First-principles data

Crystal, Symmetry, System, Method, Remark, Result, experiment
tin(IV) selenide, -, "Bi-for-Sn substitution in a sheet, 14.3% Bi", r²SCAN, -, conduction band minimum below the vacuum level 6.14 eV, -
wurtzite AlP, P63mc, -, GGA-PBE, -, theoretical widest DOS gap near the Fermi level EF 1.938 eV; theoretical occupied-unoccupied gap 1.938 eV, AlP (F-43m): band gap = 2.43 eV
MgZnO2, R-3m, -, HSE06@PBE, -, theoretical direct band gap 4.538 eV, "MgZnO2 (alloy, P63mc): band gap = 4.5 eV (film)"
Sb2SeTe2, -, "neutral Sb vacancy (next to 6 Te) in a sheet, 35-atom cell, from the pure elements", MACE-MPA-0 (machine-learned potential), -, ΔEf 0.97 eV, -
TaAgS3, "Cmcm, no. 63", "(1 1 0)-oriented surface, 6.6 Å film", GGA-PBE, -, conduction band minimum below the vacuum level 4.97 eV, -
In6AsSb5, Cm, -, r²SCAN, -, volume per atom 34.1 Å3/atom, -
B1 scandium mononitride, -, "Ti-for-Sc substitution, 6.25% Ti", optB88-vdW, -, theoretical occupied-unoccupied gap 0.000 eV, -
NiPtGe2, "P21/m, no. 11", "(0 1 0)-oriented surface, 3.6 Å film", GGA-PBE, -, workfunction 4.85 eV, -
Sb4Se3SI4, "Pm, no. 6", -, r2SCAN+rVV10, doubtful: it includes the strain energy of another functional's geometry, enthalpy of formation -0.50 eV atom⁻¹, -
ordered GaAs0.75P0.25, "P-43m, no. 215", -, GGA-PBE, -, GaP–GaAs mixing energy (F-43m endmembers as reference) 6.761 meV atom⁻¹, -
iron monoantimonide, "P63/mmc, no. 194", "(10-10)-oriented surface, 3.4 Å film", GGA-PBEsol, -, avg. NN distance rNN 2.518 Å; vertical distance between the film's topmost and bottommost nuclei 2.130 Å; shortest interatomic contact 2.474 Å, -
Ni, Fm-3m, -, GGA-PBE, -, volume per atom 10.9 Å3/atom, "volume = 10.94 Å³/atom (293 K, diffraction)"